When CaZnSnF6 (space group P312) is calculated with HSE06, the calculated band gap is 4.9 eV. When K2UMoO12I2 (space group P2_1/c, #14) is calculated with r²SCAN, the calculated band gap is 2.4 eV. We ran HSE06 on BaIn$_2$PaBr$_8$ (space group #10) and found that its calculated band gap is 3.0 eV. When CaFeOS (space group #186) is calculated with GW (G₀W₀@r2SCAN), the calculated band gap is 1.4 eV. In the lab, it shows a band gap of 1.43 eV (polar hexagonal layered, CaZnOS type, powder, diffuse reflectance UV-visible spectroscopy). When PrCrTeO6 (space group P-31c, trigonal) is calculated with HSE06 (remark: 4f levels left out), the calculated band gap is 4.4 eV. When Tl$_2$Cr$_3$O$_{12}$ (space group #60) is calculated with HSE06, the calculated band gap is 3.1 eV. We ran HSE06 on SrAcGaS4 (space group P21/m) and found that its calculated band gap is 2.7 eV. We ran r2SCAN+U on K$_6$Na$_2$MnW$_6$O$_{24}$·12H$_2$O (space group #166) and found that its calculated band gap is 3.0 eV. We ran HSE06 on IrWSe$_4$ (space group #8) and found that its calculated band gap is 1.2 eV. When MoFe3Pt12 (space group P4/mmm) is calculated with r²SCAN, the calculated band gap is 0.0 eV. We ran r²SCAN on TlV(SeO$_4$)$_2$ (space group #12) and found that its calculated band gap is 0.8 eV. When Ba2InTiTe5 (space group Cmc21) is calculated with HSE06, the calculated band gap is 1.4 eV. When K$_2$Mg$_3$S$_4$ (space group #13) is calculated with HSE06, the calculated band gap is 4.2 eV. When SrFe4Ge6 (space group I-42m) is calculated with r²SCAN, the calculated band gap is 0.0 eV. When Cs$_2$NpS$_2$Cl$_2$ (space group #139) is calculated with HSE06, the calculated band gap is 1.8 eV. We ran r²SCAN on MgCr$_2$V$_2$S$_8$ (space group #44) and found that its calculated band gap is 0.2 eV.